Calculated properties

[DFT (PBEsol)] Sr2Rh4NiP3 [P-4m2], ε_biax = +1% in the (100) plane: calculated energy gap = 0.00 eV
[DFT-LDA] Sc2BiS [R-3m]: elastic stiffness coefficient c13 = 77.15 GPa, elastic stiffness coefficient c33 = 142.6 GPa, elastic stiffness coefficient c44 = 69.56 GPa, Poisson's ratio (Hill) = 0.289, longitudinal sound velocity v_l (polycrystalline) = 4.758 km s⁻¹, aggregate shear-wave velocity V_S = 2.592 km s⁻¹
[DFT (PBEsol)] Ga5C3N [P63mc]: direction-averaged hole mass m_h (harmonic mean) = 0.435 m₀, G_H = 100.9 GPa, Hill-averaged Young's modulus = 247.9 GPa, elastic stiffness coefficient c11 = 320.9 GPa, elastic stiffness coefficient c12 = 110.5 GPa
[r2SCAN meta-GGA] ScTe [P63/mmc], ε_biax = +0.75% in the (10-10) plane: cell length c = 13.85 Å, density = 5.599 g/cm³, nearest-neighbor distance averaged over all atoms = 2.922 Å, minimum distance from Te to its nearest neighbors = 2.902 Å, maximum first-shell bond length around tellurium = 2.993 Å, lattice strain perpendicular to the (10-10) planes = -0.750 % [observed: unstrained ScTe (P63/mmc): a = 4.097, c = 13.602 Å (293 K, diffraction); unstrained ScTe (hexagonal, P63/mmc): density = 5.65 g/cm³ (298 K)]
[DFT (PBEsol)] CuO [P3m1]: reflectivity at 589 nm = 37.79 %, index of refraction at 589 nm = 1.180, Im(ñ) at 589 nm = 1.683, index of refraction at 193 nm = 1.695, Im(ñ) at 193 nm = 0.584 [observed: CuO (C2/c): refractive index = 2.63 (at 589 nm, 298 K)]
[MACE-MPA-0 (machine-learned potential)] TaV2Rh3Ni6 [C2/m], ε_biax = +3% in the (100) plane: strain-induced change in total energy = 29.67 meV/atom, half-trace of the in-plane stress tensor (compression negative) = 11.85 GPa
[PET-OMAD-S (machine-learned potential)] Cu2HgPbS3Se [P1], P1 ordering, 50% unlike pairs: G_H = 16.14 GPa, Hill-averaged Young's modulus = 44.49 GPa, frequency of the highest optical mode at Γ in the computed cell = 296.0 cm-1, total energy with respect to the Cm-ordered phase = 1.016 meV/atom, Poisson's ratio (Hill) = 0.379, longitudinal sound velocity v_l (polycrystalline) = 3.538 km s⁻¹
[HSE06+BSE] WMoO6 [R3m]: binding energy of the lowest Q = 0 exciton = 0.596 eV, n(589 nm) with excitonic effects = 2.417